Calculated properties

[DFT (PBEsol)] Hf2TaSn (Ama2): B_0 = 137 GPa
[DFT (PBEsol)] AlZrIn6 (P4/mmm) (remark: without LO-TO splitting): highest Γ-point phonon frequency = 167 cm^-1
[N12] Pt7Au (Fm-3m) (remark: without LO-TO splitting): highest Γ-point phonon frequency = 193 cm^-1
[PBEsol+SOC] spinel germanium(IV) nitride (remark: doubtful: it includes the strain energy of another functional's geometry): formation energy per atom = -0.11 eV/atom; vs measured: Ge3N4 (phase not stated): formation enthalpy -15.1 kcal/mol (298 K)
[DFT-LDA] Zr2CSb (R-3m): V/N = 17.5 Å^3/atom
[r2SCAN meta-GGA] Y2AuO2 (I4/mmm): ρλ along the c-axis = 1917 10⁻¹⁶ Ω m²
[r2SCAN meta-GGA] Ca2Ag3La (P4/mmm): ρλ along the c-axis = 15.26 10⁻¹⁶ Ω m²
[DFT (PBEsol)] VMoN2 (P312): room-temperature resistivity = 22.6 μΩ·cm
[DFT-LDA] Nb3TiCN3 (P4mm): calculated band gap = 0.00 eV
[PET-MAD-S 1.6 (machine-learned potential)] CdGa2SnAs4 (I-42m): B_0 = 58 GPa
[OFR2] MgY2Rh (P4/mmm): calculated band gap = 0.00 eV
[DFT (PBEsol)] MnFeSi8 (Cmmm): average DOS within approximately ±0.2 eV of the Fermi level = 0.482 states/eV per atom, spin polarization ratio near the Fermi energy = -10.63 %
[DFT (PBEsol)] TaVN2 (P-6): B_0 = 318 GPa
[PET-OMat-S (machine-learned potential)] SnCu (R-3m): V/N = 19.1 Å^3/atom; vs measured: SnCu (P63/mmc): volume 19.33 Å³/atom (diffraction)
[r²SCAN+rVV10] HgPbZn3S3Te2 (Cm): formation energy per atom = -0.55 eV/atom
[DFT (PBEsol)] La3YRh4 (Cm): longitudinal sound velocity v_l (polycrystalline) = 3.726 km/s, transverse acoustic velocity v_T in polycrystalline form = 1.606 km/s, Debye temperature (elastic) = 192.7 K
[B3PW91] KNa2ZnH5 (Immm), -0.5% (001) biaxial strain: calculated band gap = 2.32 eV
[r²SCAN+D3(BJ)-ATM] Cd2Zn3S3Se2 (Imm2), biaxially strained by +3% in the (010) plane, cell otherwise fixed: energy relative to the unstrained structure = 18.83 meV/atom, half-trace of the in-plane stress tensor (compression negative) = 4.149 GPa
[r2SCAN meta-GGA] B7N4P3 (I-4m2): formation energy per atom = -0.51 eV/atom
[AM05] W2Co3Cu (R-3m), at the lattice parameters of Nb2Co3Cu: average DOS within approximately ±0.2 eV of the Fermi level = 1.432 states/eV per atom, spin polarization ratio near the Fermi energy = -18.72 %, maximum local spin moment = 0.466 Bohr magnetons
[HSE06 hybrid DFT] Fr4CuBr3 (Cmmm): calculated band gap = 2.46 eV
[r²SCAN0] Sb4Se4BrCl3 (P3m1), -1.2% uniaxial strain along [1-100]: calculated smallest valence-to-conduction band gap at the same k-point = 2.244 eV
[r²SCAN+D3(BJ)] VTe2 (vanadium ditelluride) (P-3m1): V/N = 25.6 Å^3/atom; vs measured: VTe2 (C2/m): volume 24.47 Å³/atom (diffraction)
[DFT (PBEsol)] LaRuZnB2 (I-4m2): lowest zone-centre optic mode frequency (negative when imaginary) = 99.95 cm^-1, e-ph resistivity at 300 K (I ∥ ab) = 32.95 μΩ·cm, c-axis electron-phonon resistivity at 300 K = 54.26 μΩ·cm, electron-phonon coupling strength λ = 0.664, 300 K electron mean free path = 2.947 nm
[HISS] NbRh5 (Cmmm), +2.4% (001) biaxial strain: V/N = 14.3 Å^3/atom
[rev-vdW-DF2] Rh3Sn (I4/mmm) (remark: doubtful: it includes the strain energy of another functional's geometry): formation energy per atom = -0.08 eV/atom
[LDA (VWN)] CsAg2Bi (Pmmn): calculated band gap = 0.00 eV
[vdW-DF3-opt2] Pb2Cl5F (I4mm) (remark: doubtful: it includes the strain energy of another functional's geometry): formation energy per atom = -1.10 eV/atom
[DFT-LDA] Cs2H2FBr3 (Fmm2): effective mass of electrons = 0.38 m_e
[Stillinger-Weber (force field)] wurtzite zinc sulphide (P6_3mc), sheared by +1.5% between the [0001] and [11-20] axes: energy relative to the unstrained structure = 0.284 meV/atom, shear stress σ_s = 0.306 GPa
[HSE06 hybrid DFT] PdCu4Sn (F-43m) (remark: without LO-TO splitting): highest Γ-point phonon frequency = 316 cm^-1
[LAK] Hf4CN3 (P4/mmm): V/N = 12.0 Å^3/atom